First-principles data

DFT-HSE06 gives Lu2Si2O7 (P43212) a computed minimum direct band gap of 7.14 eV. When Lu2Si2O7 (C2/m) is measured, the optical gap is 7.15 eV (10 K, exciton peak in synchrotron VUV luminescence excitation).
r²SCAN+U predicts that V$_{3}$MoO$_{6}$ (R$\bar{3}$) has a computed minimum direct band gap of 0.95 eV.
r²SCAN+D4 gives 2H-WS2 (P63/mmc) a computed minimum direct band gap of 1.89 eV and a computed energy gap including spin-orbit interaction of 1.13 eV. Experimentally, WS2 (P63/mmc) has a smallest direct gap of 1.98 eV (300 K, A exciton transition energy, exciton binding not added) and a band gap of 1.35 eV (layer-type).
DFT-HSE06 gives HfO2 (Pbcn) a computed minimum direct band gap of 6.47 eV. When HfO2 (monoclinic, P21/c) is measured, the smallest direct gap is 5.61 eV (powder, 300 K, diffuse reflectance).